[r²SCAN] Ca0.5Y0.5Mn2Ge2 [I4/mmm], random alloy: volume per atom = 18.4 Å³/atom
[r²SCAN] Ba0.5Sr1.5SiO4 [Pnma], random alloy (remark: The cell didn't keep the structure that is given, since the atoms of one kind of site moved 0.33 Å together, so its values are those of a distorted form): volume per atom = 14.5 Å³/atom
[r²SCAN] YScO3 [Ia-3], random alloy: volume per atom = 13.4 Å³/atom
[r²SCAN] Ba3B6O11F2 [P21]: volume per atom = 12.1 Å³/atom [observed: volume 12.03 Å³/atom (293 K, diffraction)]
[r²SCAN] MnS2 (manganese disulfide) [Pnnm]: volume per atom = 17.4 Å³/atom [observed: MnS2 (Pa-3): volume 18.76 Å³/atom (diffraction)]
[r²SCAN] Lu0.375Bi0.625VO4 [I41/amd], random alloy: volume per atom = 13.7 Å³/atom
[r²SCAN+rVV10] L-antimony(III) oxyfluoride: volume per atom = 16.1 Å³/atom [observed: volume 16.62 Å³/atom (diffraction)]
[r²SCAN+U] Ni0.875Cr0.125O [Fm-3m], random alloy: volume per atom = 9.3 Å³/atom